First-principles data

Sn2SSe, sheet, on the lattice of Pb2SSe by revTPSS (remark: doubtful: the k-points may have missed a band edge, or a crossing of bands) → theoretical Eg (direct) 1.368 eV
SnZrBa₂O₆ [P4/mmm, #123], pressure: 10 GPa by LDA → theoretical Eg (direct) 3.005 eV; vs expt.: BaZr0.5Sn0.5O3 (alloy, Pm-3m) at ambient pressure: band gap 4.2 eV (UV-vis diffuse reflectance at room temperature)
In2Ga2SSe3 [P3m1], +1.5% uniaxial strain along [1-100], other dimensions held by HSE06@PBE → theoretical Eg (direct) 0.884 eV
InB₃N₄ [P6̄m2, #187] by HSE06@PBE → theoretical Eg (direct) 1.478 eV